{"compound": "ZnC2S4", "space_group": "P21/c", "system": "-1% uniaxial strain along [001]", "method": "r2SCAN+D3(BJ)", "strain energy E_s [meV atom⁻¹]": 0.182, "axial stress under uniaxial loading (tensile positive) [GPa]": -0.293}
{"compound": "NiAs-type BiRh", "space_group": "P63/mmc", "method": "PBEsol", "near-Fermi-level density of states (DOS, window half-width ≈ 0.2 eV) [states/eV per atom]": 0.646, "average Fermi velocity [10⁵ m/s]": 6.053}
{"compound": "NaAlGe", "space_group": "P4/nmm", "method": "LAK", "near-Fermi-level density of states (DOS, window half-width ≈ 0.2 eV) [states/eV per atom]": 0.092}
{"compound": "PbSnI4", "space_group": "C2/m", "method": "rev-vdW-DF2", "formation enthalpy [eV per atom]": -0.87}
{"compound": "InAlO3", "space_group": "R3", "method": "HSE06@PBE", "calculated direct band gap [eV]": 4.200}
{"compound": "PdTe2", "system": "nanosheet, strained -1% along both in-plane axes", "method": "MACE-MPA-0 (machine-learned potential)", "remark": "without LO-TO splitting", "highest Γ-point phonon frequency [cm^-1]": 214}
{"compound": "SnSi11", "space_group": "P-4m2", "system": "+1% biaxial strain parallel to (001)", "method": "PBEsol", "remark": "without LO-TO splitting", "highest Γ-point phonon frequency [cm^-1]": 488}
{"compound": "In2GaAlN4", "space_group": "Cm", "method": "GFN1-xTB (tight binding)", "mean atomic volume [Å³/atom]": 14.8}
{"compound": "KNbO3", "space_group": "P4mm", "system": "uniaxial strain ∥ [110]: -0.75%", "measured": "unstrained KNbO3 (Amm2): electronic permittivity 4.69, refractive index 2.3", "method": "r2SCAN+D3(BJ)-ATM", "wavenumber of the lowest-lying optical phonon at the Brillouin zone centre (negative if imaginary) [cm^-1]": -96.69, "mean high-frequency relative permittivity": 5.086, "polarization-averaged long-wavelength refractive index": 2.255}
{"compound": "chalcopyrite MgSiN2", "space_group": "I-42d", "measured": "MgSiN2 (wurtzite-type superstructure, orthorhombic, Pna21): band gap 5.6 eV (powder, X-ray absorption and emission spectroscopy)", "method": "r2SCAN", "calculated E_g [eV]": 4.04}
{"compound": "MnCoTe2S2", "space_group": "Pm", "method": "PET-OMat-S (machine-learned potential)", "formation enthalpy [eV per atom]": -0.29}
{"compound": "K5Sr2Bi3", "space_group": "I4/mmm", "system": "lattice fixed to that of Rb5Sr2Bi3", "method": "PBE+D3", "calculated E_g [eV]": 0.00}
{"compound": "Ba2CaWS6", "space_group": "I4/m", "system": "(100)-plane biaxial strain: +3%, cell clamped out of plane", "method": "HSE06@PBE", "calculated E_g [eV]": 1.21}
{"compound": "RhCoPt2", "space_group": "C2/m", "system": "uniaxial strain ∥ [001]: -2%", "method": "PBEsol", "magnetic moment per atom [μB per atom]": 0.72}
{"compound": "K2MgF4", "space_group": "I4/mmm", "method": "PBE+D3(BJ)", "calculated E_g [eV]": 6.62}
{"compound": "Cd2SSe", "space_group": "P4/mmm", "system": "+1.6% uniaxial strain along [001], other dimensions held", "method": "PBEsol", "remark": "without LO-TO splitting", "highest Γ-point phonon frequency [cm^-1]": 184}
{"compound": "Pt3Ir5Si4", "space_group": "P3m1", "method": "r2SCAN", "remark": "doubtful: it includes the strain energy of another functional's geometry", "formation enthalpy [eV per atom]": -0.48}
{"compound": "In3Ga2AlP6", "space_group": "P3m1", "method": "PBEsol", "calculated E_g [eV]": 0.50}
{"compound": "CdCo2O3", "space_group": "P3m1", "method": "PET-OMat-S (machine-learned potential)", "remark": "not the ground state", "elastic tensor component C44 [GPa]": 16.97, "Poisson's ratio (Hill)": 0.399, "polycrystalline P-wave velocity [km/s]": 5.077, "polycrystalline shear wave velocity [km/s]": 2.079, "elastic-constant Debye temperature T_D [K]": 292.7}
{"compound": "chalcopyrite AgInSe2", "measured": "volume 27.27 Å³/atom (diffraction)", "method": "PBE+D4", "mean atomic volume [Å³/atom]": 28.0}
{"compound": "LiAu2", "space_group": "P-3m1", "method": "r2SCAN", "formation enthalpy [eV per atom]": -0.34}
{"compound": "PtGeO2", "space_group": "P4mm", "method": "PBE", "remark": "doubtful: it includes the strain energy of another functional's geometry", "formation enthalpy [eV per atom]": -0.40}
{"compound": "α-Ge3N4", "system": "uniaxial strain ∥ [1-100]: -1.5%", "method": "PBEsol", "mean lateral strain ε_lat [%]": 0.425}
{"compound": "Cu2MnGaSe4", "space_group": "I-4", "system": "-0.8% biaxial strain parallel to (001)", "method": "PBE", "magnetic moment per atom [μB per atom]": 0.50}